Simulation summary

NbP in I41md
functional: DFT (PBE)
atomic volume: 16.0 A^3/atom

orthorhombic SiGe in Fmmm
functional: PET-MAD-S 1.6 (machine-learned potential)
atomic volume: 22.6 A^3/atom

tetragonal Pd3Co2Si10 in I4/mmm, (001)-plane biaxial strain: -0.8%
functional: DFT (PBEsol)
atomic volume: 14.3 A^3/atom

cubic GaPr3C in Pm-3m
functional: DFT (r2SCAN)
atomic volume: 25.5 A^3/atom

3C-SiC in F-43m
functional: MS2
atomic volume: 10.4 A^3/atom
lab value: volume 10.35 Å³/atom (diffraction)

LiGaS2 in P-3m1
functional: PET-OMAD-S+D3(BJ) (machine-learned potential)
atomic volume: 15.5 A^3/atom
lab value: LiGaS2 (Pna21): volume 19.90 Å³/atom (diffraction)

orthorhombic Si2CO6 in C222
functional: MACE-MPA-0 (machine-learned potential)
atomic volume: 11.8 A^3/atom

monoclinic Ge3Si in Cm, (001)-plane biaxial strain: -1.5%
functional: GFN1-xTB (tight binding)
atomic volume: 23.3 A^3/atom

trigonal Ga2InAs2Sb in P3m1, [1-100] axis strained uniaxially by +2.4%
functional: MACE-MPA-0 (machine-learned potential)
atomic volume: 28.2 A^3/atom

tetragonal Al2RuNi in P4/mmm
functional: DFT (PBEsol)
atomic volume: 12.5 A^3/atom

HfZrO4 in Cmmm
functional: MACE-MPA-0 (machine-learned potential)
atomic volume: 13.0 A^3/atom

hcp La in P63/mmc, -2.4% uniaxial strain along [11-20]
functional: DFT (PBEsol)
atomic volume: 34.0 A^3/atom
lab value: unstrained La (Fm-3m): volume 37.13 Å³/atom (diffraction)

tetragonal ZnCdC4N4S4 in I-4
functional: PET-OMAD-S (machine-learned potential)
atomic volume: 20.3 A^3/atom

ZrSi3O8 in P2/m
functional: r2SCAN+D3(BJ)-ATM
atomic volume: 8.9 A^3/atom

WMo3C4 in P63/mmc, -2.4% biaxial strain in the (0001) plane
functional: DFT (PBEsol)
atomic volume: 9.9 A^3/atom

tetragonal GaIn3Te4 in I422, [001] axis strained uniaxially by -0.8%
functional: DFT (PBEsol)
atomic volume: 29.3 A^3/atom

D019 SnV3, at 4 gigapascals
functional: PET-OMat-S (machine-learned potential)
atomic volume: 15.2 A^3/atom
lab value: SnV3 (P63/mmc) at ambient pressure: volume 15.99 Å³/atom (diffraction)

HfSiO4 in Pmmm, at 5 GPa
functional: DFT (PBEsol)
atomic volume: 10.1 A^3/atom
lab value: HfSiO4 (I41/amd) at ambient pressure: volume 10.73 Å³/atom (diffraction)

rhombohedral Zr3N2 in R-3c, (10-10)-plane biaxial strain: -0.5%
functional: DFT (r2SCAN)
atomic volume: 14.4 A^3/atom

WZ AlAs
functional: DFT (r2SCAN)
atomic volume: 22.9 A^3/atom
lab value: AlAs (F-43m): volume 22.67 Å³/atom (diffraction)

cubic PtZrSi in F-43m
functional: PET-OMat-S+D3(BJ) (machine-learned potential)
atomic volume: 18.6 A^3/atom
lab value: PtZrSi (Pnma): volume 16.17 Å³/atom (295 K, diffraction)

trigonal Pb2GeTe3 in P3m1
functional: DFT (PBEsol)
atomic volume: 30.9 A^3/atom

orthorhombic ScLa3 in Imm2, [010] axis strained uniaxially by -1.2%
functional: DFT (PBEsol)
atomic volume: 31.5 A^3/atom

hexagonal Zr3P2S3 in P-62m
functional: PET-OMAD-S (machine-learned potential)
atomic volume: 19.1 A^3/atom

trigonal Al2In3BN6 in P31m
functional: DFT (PBE)
atomic volume: 12.3 A^3/atom

HfZrAlN3 in P3m1
functional: SevenNet-l3i5 (machine-learned potential)
atomic volume: 10.9 A^3/atom

Lu2CdS4 in Fd-3m, +1.6% biaxial strain in the (001) plane
functional: DFT (r2SCAN)
atomic volume: 24.5 A^3/atom
lab value: unstrained Lu2CdS4 (Fd-3m): volume 23.41 Å³/atom (diffraction)

Na2Te in P63/mmc
functional: MACE-MPA-0 (machine-learned potential)
atomic volume: 28.1 A^3/atom
lab value: Na2Te (Fm-3m): volume 32.42 Å³/atom (diffraction)

orthorhombic PbCs2O3 in Cmc2_1
functional: SevenNet-0 (machine-learned potential)
atomic volume: 23.7 A^3/atom

tetragonal V4TiSi3 in I4/mcm, (001)-plane biaxial strain: +2.4%
functional: DFT (r2SCAN)
atomic volume: 13.7 A^3/atom

orthorhombic TiO2 in Pnma
functional: Buckingham (force field)
remark: doubtful: it relaxed to a cell whose proportions differ from the given one's by over 8%
atomic volume: 17.2 A^3/atom
lab value: TiO2 (P42/mnm): volume 10.39 Å³/atom (diffraction)

orthorhombic Ga2TeS in Fmmm, at 4 gigapascals
functional: PET-OMat-S (machine-learned potential)
atomic volume: 22.9 A^3/atom